DFT results

1. SnIrO4 in #65, (100) facet, t_film = 13.3 Å: GGA-PBE near-Fermi-level density of states (DOS, window half-width ≈ 0.2 eV) 0.503 states/eV per atom, spin polarization around the Fermi energy -13.04 %, max. atomic spin moment m_s 0.410 μ_B
2. WCaBa2O6 in #87, V_{Ba}[0], periodic cell with 30 atoms: HSE06 calculated largest E_g near the Fermi energy 3.279 eV, calculated energy gap between occupied and unoccupied states 0.889 eV, total spin moment m_s of the cell 2 μ_B, max. atomic spin moment m_s 0.527 μ_B [experiment: undoped WCaBa2O6 (I4/m): band gap 3.6 eV (powder, diffuse reflectance)]